## alpha-germanium monosulfide, ultrathin sheet, 2L
DFT-LDA results
CBM depth below vacuum: 3.70 eV
experimental value: GeS (Pnma): electron affinity 4.11 eV (photoemission ionisation energy minus band gap)

## NbSSe in P63mc, ultrathin sheet, 1L
PBE+D3(BJ) results
formation energy: -0.89 eV atom⁻¹

## CdHfO3 (cadmium hafnate) in R32, neutral interstitial cadmium (Cd_i), cell size N_atoms = 30
r²SCAN+rVV10 results
theoretical widest gap in the density of states around E_F: 0.891 eV
theoretical highest occupied to lowest unoccupied eigenvalue gap: 0.250 eV

## ScAlB2N4 in Pm
MACE-MPA-0 (machine-learned potential) results
frequency of the highest optical mode at Γ in the computed cell: 941.0 cm⁻¹